Q: What does r²SCAN give for VTa2NbO8 (Imm2, no. 44)?
A: The magnetic moment is 0.30 μB per atom.

Task: estimate the LDA result for TaTiO4 (P-421m, no. 113) (on the lattice of TaNbO4).
Answer: magnetic moment 0.00 μB per atom

Task: estimate the WC result for PtCrO2 (C2/m, no. 12).
Answer: magnetic moment 0.00 μB per atom

Q: What does PBE give for Fe7Co (P2/m, no. 10)?
A: The magnetic moment is 2.30 μB per atom.

Task: estimate the rev-vdW-DF2 result for MnBr2 (C2/m, no. 12) (+3% shear strain between [010] and [001]).
Answer: magnetic moment 0.00 μB per atom

Q: What does revPBE give for Fe2AlB2 (Cmmm, no. 65) (+1.6% biaxial strain in the (001) plane)?
A: The magnetic moment is 0.51 μB per atom.
Measurements on Fe2AlB2 (Cmmm) find a net moment of 0.48 μB/atom (at 2 K, by magnetometry, on a single crystal).

Task: estimate the PBEsol result for Fe3Sn (Fm-3m, no. 225).
Answer: magnetic moment 1.63 μB per atom
As measured, Fe3Sn (P63/mmc) has a net moment of 1.7 μB/atom (at 2 K, by SQUID magnetometry, on a single crystal).

Q: What does r²SCAN give for NaFeAs (P4/nmm, no. 129)?
A: The magnetic moment is 0.00 μB per atom.

Task: estimate the MS2 result for Fe3AlB (Pm-3m) (on the lattice of Ti3AlB).
Answer: magnetic moment 1.40 μB per atom

Task: estimate the PBEsol result for HfVO4 (P21/c, no. 14) (+1.6% uniaxial strain along [010], other dimensions held).
Answer: magnetic moment 0.17 μB per atom

Task: estimate the LDA result for InVTe4 (P2/m, no. 10) (+2.25% biaxial strain in the (001) plane, other dimensions held).
Answer: magnetic moment 0.05 μB per atom

Task: estimate the PBEsol result for BaSrNiWO6 (F-43m, no. 216) (-0.8% uniaxial strain along [001]).
Answer: magnetic moment 0.20 μB per atom

Q: What does PBE+U give for LiFe2Al3O8 (R3m, no. 160)?
A: The magnetic moment is 0.00 μB per atom.

Q: What does r²SCAN give for Y2Mn2AlSb (Amm2, no. 38)?
A: The magnetic moment is 1.24 μB per atom.

Q: What does revTPSS give for MnFe2 (P-3m1, no. 164) (+0.75% biaxial strain in the (10-10) plane)?
A: The magnetic moment is 1.79 μB per atom.

Q: What does r²SCAN give for Mn3Ta4O12F2 (R-3m, no. 166)?
A: The magnetic moment is 0.71 μB per atom.

Task: estimate the PBE result for W3VSi5 (Imm2, no. 44).
Answer: magnetic moment 0.11 μB per atom

Task: estimate the r²SCAN result for RbV8O16 (P-1).
Answer: magnetic moment 0.36 μB per atom

Task: estimate the HSE06 result for CdMnS2 (Cm, no. 8).
Answer: magnetic moment 0.00 μB per atom

Q: What does LDA give for Ni2FeClBr5 (P3m1, no. 156)?
A: The magnetic moment is 0.89 μB per atom.

Q: What does vdW-DF-C09 give for Mn4N (Pm-3m)?
A: The magnetic moment is 0.29 μB per atom.
Experiment gives Mn4N (Pm-3m) a saturation moment per atom of 0.22 μB.

Task: estimate the LDA result for Nd2CuO4 (I4/mmm, no. 139) (on the lattice of Gd2CuO4).
Answer: magnetic moment 0.80 μB per atom

Q: What does PBE give for L12 Fe3Ni (Pm-3m, no. 221) (+0.5% uniaxial strain along [001])?
A: The magnetic moment is 1.74 μB per atom.

Q: What does PBE give for Fe5CoNi4 (C2/m, no. 12) (+4.5% shear strain between [010] and [001])?
A: The magnetic moment is 1.70 μB per atom.

Q: What does PBE give for Sr2MnReSb4 (I-4m2, no. 119) (on the lattice of Sr2MnReBi4)?
A: The magnetic moment is 0.34 μB per atom.

Q: What does r²SCAN give for a 2D form of W2VS4Se2?
A: The magnetic moment is 0.10 μB per atom.

Task: estimate the r²SCAN result for Y2MoCrO7 (Imma, no. 74).
Answer: magnetic moment 0.36 μB per atom

Task: estimate the WC result for a 2D form of VWSe4 (on the lattice of MoWSe4).
Answer: magnetic moment 0.07 μB per atom

Task: estimate the r²SCAN result for MnPtCo2Ni4 (Pmm2).
Answer: magnetic moment 1.30 μB per atom

Task: estimate the revPBE result for Mn2AlB2 MAB phase.
Answer: magnetic moment 0.16 μB per atom

Task: estimate the PBEsol result for KNaMnF4 (Amm2, no. 38).
Answer: magnetic moment 0.00 μB per atom

Task: estimate the r²SCAN result for Mn4FeGaO7 (P63/mmc, no. 194).
Answer: magnetic moment 0.00 μB per atom